Computed values

## MgCdSeTe in No. 160, (10-10) plane strained biaxially by +1%
HSE06 hybrid DFT results
volume: 31.1 Å^3/atom

## tantalum disulfide (TaS2) in No. 166
r²SCAN+D3(BJ) results
volume: 19.5 Å^3/atom
experiment: TaS2 (Fmm2): volume 35.06 Å³/atom (diffraction)

## Co5Ni3 in No. 119
MACE-MPA-0 (machine-learned potential) results
volume: 11.0 Å^3/atom

## MgHg3Se4 in Pc, -1% uniaxial strain along [001]
PET-OMAD-S (machine-learned potential) results
volume: 28.0 Å^3/atom

## scheelite-type lutetium orthovanadate in No. 88, (110) plane strained biaxially by -2.4%
MACE-MPA-0 (machine-learned potential) results
volume: 11.4 Å^3/atom
experiment: unstrained LuVO4 (I41/amd): volume 12.80 Å³/atom (298 K, diffraction)

## TaPd6Sb in No. 123
HSE06 hybrid DFT results
volume: 15.7 Å^3/atom

## La6In2C in Fm-3m, at 3 GPa
GGA-PBEsol results
volume: 26.8 Å^3/atom

## LuSiNO2 in Imma
r2SCAN meta-GGA results
volume: 9.4 Å^3/atom

## rhombohedral bismuth telluride in No. 166, uniaxial strain ε = +2.4% along [0001]
rVV10 results
volume: 36.5 Å^3/atom
experiment: unstrained Bi2Te3 (R-3m): volume 33.87 Å³/atom (diffraction)

## palladium diselenide (PdSe2) in No. 58
optB88-vdW results
volume: 21.3 Å^3/atom
experiment: PdSe2 (Pbca): volume 21.20 Å³/atom (diffraction)

## MoFeB2 in No. 62
SevenNet-l3i5 (machine-learned potential) results
volume: 9.3 Å^3/atom

## W2Ru5Co in Amm2
DFT-LDA results
volume: 13.3 Å^3/atom